Calculated properties

PBEsol+SOC predicts that PbBi$_2$Te$_4$ (space group No. 119) (at 3 GPa) has an atomic volume of 32.9 Å3/atom.
r²SCAN+SOC gives cubic SrZrO3 (space group Pm-3m) (at 5 GPa) an atomic volume of 13.9 Å3/atom. In experiments on SrZrO3 (Pnma) at ambient pressure, the volume is 13.79 Å³/atom (diffraction).
GGA-PBE gives AgAlSb$_4$O$_{12}$ (space group No. 10) an atomic volume of 12.4 Å3/atom.
revPBE predicts that WMoN$_2$ (space group No. 156) has an atomic volume of 10.3 Å3/atom.
MACE-MPA-0 (machine-learned potential) predicts that La$_2$AlGaO$_6$ (space group No. 123) has an atomic volume of 11.5 Å3/atom.
GGA-PBEsol predicts that Re$_3$Co$_3$Pt$_2$ (space group No. 38) has an atomic volume of 13.2 Å3/atom.
GGA-PBEsol gives BiSbS$_3$ (space group No. 5) an atomic volume of 24.4 Å3/atom.
MS2 gives Li2PtGa (space group F-43m) an atomic volume of 13.5 Å3/atom. In experiments on it, the volume is 13.97 Å³/atom (diffraction).
GGA-PBE gives Li$_2$PbTiO$_4$ (space group No. 119) (at 6 GPa) an atomic volume of 12.1 Å3/atom.
GGA-PBEsol gives Rb$_4$ZrSe$_4$ (space group No. 215) (under biaxial strain of +1% in the (110) plane) an atomic volume of 37.3 Å3/atom.
vdW-DF gives SnGe$_2$ (space group No. 58) an atomic volume of 27.0 Å3/atom.
GGA-PBEsol predicts that Pb$_4$S$_3$Se (space group No. 166) (-0.8% [0001] uniaxial strain) has an atomic volume of 26.2 Å3/atom.